{"compound": "tetragonal AuBi3", "space_group": "P4/mmm, tetragonal", "system": "P = 4 GPa", "method": "PBE+D3(BJ)", "D(E) averaged from about 0.2 eV below to about 0.2 eV above EF [states/eV per atom]": 0.446, "average Fermi velocity [10⁵ m/s]": 11.21}
{"compound": "cubic GaHF", "space_group": "F-43m, cubic", "system": "P = 12 GPa", "method": "MACE-MPA-0 (machine-learned potential)", "average volume per atom [Å3/atom]": 11.2}
{"compound": "klockmannite CuSe", "space_group": "P63/mmc", "system": "at 2.5 GPa", "method": "GGA-PBE", "D(E) averaged from about 0.4 eV below to about 0.4 eV above EF [states/eV per atom]": 0.362}
{"compound": "monoclinic Ni4AgCuIn2", "space_group": "Pm, monoclinic", "method": "r²SCAN", "D(E) averaged from about 0.2 eV below to about 0.2 eV above EF [states/eV per atom]": 0.497}
{"compound": "tetragonal ScBiO2Te", "space_group": "I4mm, tetragonal", "system": "biaxial ε∥ = -1%, (110) plane", "method": "GW (G0W0@PBE)", "calculated E_gap [eV]": 1.52}
{"compound": "rhombohedral ScZnAlO4", "space_group": "R3m, rhombohedral", "system": "biaxial ε∥ = +1%, (0001) plane", "method": "GGA-PBEsol", "remark": "without LO-TO splitting", "highest Γ-point phonon frequency [1/cm]": 698}
{"compound": "Ca2CdNiO6", "space_group": "P4/mmm", "method": "GGA-PBEsol", "formation energy from the elements [eV per atom]": -1.33}
{"compound": "monoclinic GeSn2N4", "space_group": "Pm, monoclinic", "method": "GGA-PBEsol", "remark": "doubtful", "direction-averaged hole mass mh (harmonic mean) [m0]": 1.925}
{"compound": "α-cristobalite GeO2", "space_group": "P41212", "method": "GGA-PBEsol", "remark": "doubtful", "average volume per atom [Å3/atom]": 14.9, "expt.": "GeO2 (P42/mnm): volume = 9.20 Å³/atom (diffraction)"}
{"compound": "ordered SnSe0.25S1.75", "system": "nanosheet", "method": "GGA-PBE", "calculated E_gap [eV]": 1.32}
{"compound": "ZnSnBr6", "space_group": "R-3", "method": "GGA-PBEsol", "electron band mass [m0]": 0.27}
{"compound": "Ga2Al3Sb2As3", "space_group": "Cm", "method": "BLYP", "calculated direct band gap [eV]": 0.296}